Computed values

In the lab, HfO2 (phase not stated) shows an electron affinity of 2.7 eV. The (001) facet of rutile HfO2 (P4_2/mnm, #136) (8.0 Å slab) was studied in PBE0@PBE, where its E_vac − E_CBM equals 1.30 eV.

Within r2SCAN meta-GGA, Co1 Cr1 Fe1 O6 Sc1 (R3, #146) is found to have a magnetic moment per atom of 0.80 μ_B/atom.

Within GGA-PBEsol, the (100) surface of LaNi2Ge2 (I4/mmm) (4.2 Å film) is found to have a WF of 3.93 eV.

A neutral vacancy on the Cd sublattice (VCd) in Cd1 Zn5 (P-6m2, #187) (24-site supercell, μ_Cd at the Cd-rich limit) was studied in GGA-PBE, where its defect formation energy equals -0.23 eV.

Within DFT-LDA, a neutral N interstitial in Ga2NP (R3m) (28-atom cell, from the pure elements) (remark: doubtful: it includes the strain energy of another functional's geometry) is found to have a defect formation energy of 1.55 eV.

Measurements on bulk SiO2 (P42/mnm) find an optical gap of 8.75 eV (single crystal, 290 K, optical absorption threshold). Within HSE06@PBE, the (001) surface of moganite (SiO2) (C2/c) (13.7 Å film) is found to have a computed minimum direct energy gap of 4.032 eV.

An ultrathin sheet of Br1 Cl5 Cr2 was studied in PW91 (remark: doubtful), where its ionization potential equals 6.60 eV.

Within GGA-PBEsol, a neutral vacancy on the Mg sublattice (VMg) (site 3 of 4) in Mg7 O8 Zn1 (Cmmm, #65) (64-atom supercell) is found to have a total spin moment m_s of the cell of 1.99 μB and a largest single-site spin moment (m_max) of 0.191 μB.

Within GGA-PBE, substitutional Zr on the Hf site (ZrHf) (next to 6 N) in C1 Hf2 N3 Ti2 (R3m, #160) (doped with 12.5% zirconium) is found to have a N(E) within ~0.4 eV of E_F of 0.336 states/eV per atom.

The (010) facet of Hf1 N2 Ti1 (Pmmn, #59) (8.8 Å slab) was studied in GGA-PBE, where its N(E) within ~0.2 eV of E_F equals 0.439 states/eV per atom.

Within GGA-PBE, substitutional Cl on the C site (ClC) (next to 6 Ti) in C4 Nb1 Ti3 (R-3m, #166) (substituted fraction x = 1/16) is found to have a substitution energy E_sub of 0.87 eV.

Within AM05, the (001) surface of Ta2WSi6 (C222) (13.1 Å film) (remark: doubtful: it includes the strain energy of another functional's geometry) is found to have an E_surf of 2.59 J m-2.

A (101)-oriented film of H2 Ti1 (thickness ~8 Å, F replacing the outermost H atoms) was studied in revPBE, where its N(E) within ~0.2 eV of E_F equals 0.519 states/eV per atom.

A (110) film of NaTl (about 8 Å thick) was studied in GGA-PBE, where its lattice parameter a equals 3.847 Å, its length of lattice vector b equals 5.440 Å, its average nearest-neighbor distance ⟨d_NN⟩ equals 3.280 Å and its distance between the outermost atomic planes equals 5.667 Å.

Within DFT-LDA, SnSi2Ge3 (Imm2) (remark: doubtful: it includes the strain energy of another functional's geometry) is found to have an E_form of 0.06 eV per atom.

Within r²SCAN+rVV10, an ultrathin sheet of Mo1 Se4 W1 (Pm, #6) (layer count 2) (remark: doubtful) is found to have an E_vac − E_CBM of 3.97 eV.